Calculated properties

According to DD-PBE0, CaCdHgF6 (Imm2) (on the lattice of SrCaHgF6) has a computed band gap of 6.58 eV.
At the ωB97X level, CaAl2Te4 (P4/nbm, No. 125) (-0.5% equibiaxial strain in (001)) shows a computed band gap of 6.12 eV.
At the optB88-vdW level, Hf4Se3S5 (P3m1, No. 156) shows a computed band gap of 0.84 eV.
At the r2SCAN meta-GGA level, SnGeSi4 (P3m1, No. 156) (at p = 2 GPa) shows a computed band gap of 0.28 eV.
According to HSE06 hybrid DFT, Cu2GaBSe4 (I-4) has a computed band gap of 2.14 eV.
According to r2SCAN+D3(BJ), AgSb2F12 (silver(II) hexafluoroantimonate) (P-1, No. 2) has a computed band gap of 0.00 eV.
At the HSE06 hybrid DFT level, LiHfPdIn (F-43m) shows a computed band gap of 0.81 eV.
According to HSE06 hybrid DFT, AlSi3C3N (Pm, No. 6) (in the unit cell of GaSi3C3N) has a computed band gap of 3.53 eV.
According to HSE06 hybrid DFT, YAgZnAl2 (I4mm, No. 107) has a computed band gap of 0.00 eV.
According to WC, TaIrRhIn (I-4m2, No. 119) has a computed band gap of 0.00 eV.
At the optB88-vdW level, Sr2Bi2O7 (Imma, No. 74) ([001] axis strained uniaxially by -2.4%) (remark: doubtful: the gap is so narrow that the bands may be crossed or inverted) shows a computed band gap of 0.11 eV.
According to HSE06 hybrid DFT, TiPdGe (F-43m) has a computed band gap of 1.01 eV.
According to HISS, PtRhCu2 (Cmmm, No. 65) has a computed band gap of 0.00 eV.
According to HISS, TiVSi (P4/nmm, No. 129) has a computed band gap of 0.00 eV.
According to mBJ, LiO (lithium peroxide) (Immm, No. 71) has a computed band gap of 4.72 eV. Experiment gives LiO (P63/mmc) an optical gap of 3.0 eV (powder, 295 K, UV/Vis diffuse reflectance).
At the HSE06 hybrid DFT level, Be5CdTe6 (P31m, No. 157) shows a computed band gap of 2.78 eV.
At the HSE06 hybrid DFT level, Ca2IrCdC (P4/mmm, No. 123) shows a computed band gap of 0.00 eV.
According to vdW-DF3-opt1, PtGeSi (P-62m, No. 189) has a computed band gap of 0.00 eV.
According to GGA-PBEsol, AgSn2Sb3 (Cc) has a computed band gap of 0.00 eV.
At the HSE06 hybrid DFT level, La2AlTe (Cmcm, No. 63) (in the unit cell of La2InTe) shows a computed band gap of 0.00 eV.
According to SCAN0, Hg3Zn5S5Se3 (P3m1) has a computed band gap of 1.50 eV.
According to r2SCAN+rVV10, YPd5Sn (P4/mmm, No. 123) has a computed band gap of 0.00 eV.
At the GGA-PBEsol level, Ga2Al3As5 (I-4m2, No. 119) shows a computed band gap of 1.22 eV.
According to HSE06 hybrid DFT, SrCaBi2O6 (R3, No. 146) (-2.25% equibiaxial strain in (10-10)) has a computed band gap of 3.50 eV.